crystal	space group	system	functional	remark	result	experiment
FeVMoO₇ (iron vanadium molybdenum oxide)	#146	-	r2SCAN+U	-	formation enthalpy -1.99 eV atom⁻¹	-
Ac1 Po1	#225	-	DFT-PBE	-	average volume per atom 40.4 Å³ per atom	-
KCuF4	Cmcm	-	DFT-r2SCAN	-	average volume per atom 14.4 Å³ per atom	-
HgSnF₈ (mercury tin fluoride)	#12	-	optB86b-vdW	-	ρ_calc 4.61 g cm⁻³; energy relative to competing phases 38 meV per atom	-
Ag₂O₃ (silver oxide)	#43	-	r2SCAN+rVV10	-	formation enthalpy -0.09 eV atom⁻¹	formation enthalpy 33.9 kJ/mol, or 0.0703 eV/atom (298 K)
As1 Ca3 F5 Mn1	#129	-	r2SCAN+U	-	net magnetization 0.00 μB per atom	-
LiMgFeO₃ (lithium magnesium iron oxide)	#44	-	r2SCAN+U	-	ρ_calc 4.14 g cm⁻³; energy relative to competing phases 8 meV per atom	-
Ge1 Mg1 Sc2 Si1	#65	-	DFT-PBE	-	ρ_calc 3.73 g cm⁻³; cohesive energy per atom 4.29 eV atom⁻¹; DOS at the Fermi level 0.35 per eV per atom	-
Rb4PbO3	Pbca	-	r2SCAN+rVV10	-	average volume per atom 24.2 Å³ per atom	volume 24.84 Å³/atom (diffraction)
ScTh2Te7	P21/m	no spin	r2SCAN+rVV10	-	ρ_calc 7.31 g cm⁻³; cohesive energy per atom 4.68 eV atom⁻¹; DOS at the Fermi level 0.13 per eV per atom	-
BaIrP	P213	-	r2SCAN+rVV10	-	ρ_calc 8.82 g cm⁻³; energy relative to competing phases -132 meV per atom; cohesive energy per atom 5.54 eV atom⁻¹; DOS at the Fermi level 0.28 per eV per atom	-
H1 O2 Y1	#146	-	DFT-PBE	-	net magnetization 0.00 μB per atom	-
Ag2 B1 Rb1 S3	#59	-	the study of doping limits (r2SCAN, against HSE06's band edges)	-	E_CBM − E_pin for n-type doping 0.86 eV	-
AcAgO₂ (actinium silver oxide)	#166	-	r2SCANh	-	average volume per atom 21.2 Å³ per atom	-
NbBr₄ (niobium bromide)	#12	-	r2SCAN+D4	-	ρ_calc 4.63 g cm⁻³; energy relative to competing phases -12 meV per atom	NbBr4 (orthorhombic): density 4.77 g/cm³ (X-ray density)
SmCuP₂ (samarium copper phosphide)	#139	-	DFT-r2SCAN	4f moments left out	net magnetization 0.00 μB per atom	-
KCl₂ (potassium chloride)	#139	-	DFT-HSE06	-	calculated E_g (direct) 3.45 eV	-
Br1 F1 Sn1	#62	-	r2SCAN+rVV10	-	calculated E_g (direct) 3.22 eV	-
Bi2 Ge1 O8 Te1	#2	-	DFT-r2SCAN	-	ρ_calc 8.42 g cm⁻³; cohesive energy per atom 4.17 eV atom⁻¹	-
rocksalt YSe	#225	-	DFT-PBE	-	net magnetization 0.00 μB per atom	-
Cs₃Bi₂Br₉ (cesium bismuth bromide)	#164	-	DFT-PBE	-	average volume per atom 42.2 Å³ per atom	volume 38.79 Å³/atom (diffraction)
CsTlO₂ (cesium thallium oxide)	#61	-	DFT-HSE06	-	calculated band gap 2.00 eV	-
Cs₂NiPt₂Se₄ (cesium nickel platinum selenide)	#69	-	r2SCAN+rVV10	-	average volume per atom 27.9 Å³ per atom	-
C4 Ca2 N4 Ru1	#2	-	DFT-r2SCAN	-	average volume per atom 16.4 Å³ per atom	-
As1 Mn2 Ni2 Sb1	#115	-	DFT-r2SCAN	-	formation enthalpy -0.38 eV atom⁻¹	-
Ag2FeGeSe4	Pmn21	-	DFT-r2SCAN	-	calculated E_g (direct) 0.58 eV	-
BaGeTeO6	P312	-	DFT-r2SCAN	-	modulus of rigidity 49 GPa; modulus of elasticity 128 GPa	-
sinoite (Si₂ON₂)	-	-	DFT-PBE	-	net magnetization 0.00 μB per atom	-
TlNiCl₃ (thallium nickel chloride)	#221	-	r2SCAN+U+rVV10 fit to orders, Monte Carlo	-	Néel temperature from energy mapping 365 K	TlNiCl3 (P63/mmc): Néel temperature 13 K (magnetic susceptibility)
Cl4 O2 Rb3 Sb1	#127	-	r2SCAN+rVV10	-	average volume per atom 23.7 Å³ per atom	-
Rb2Mn8Se9	C2/m	-	DFT-PBE	-	ρ_calc 3.77 g cm⁻³; cohesive energy per atom 3.62 eV atom⁻¹	-
MgNi₂B₂ (magnesium nickel boride)	#15	-	DFT-r2SCAN	-	ρ_calc 5.02 g cm⁻³; cohesive energy per atom 4.94 eV atom⁻¹; DOS at the Fermi level 0.179 per eV per atom	-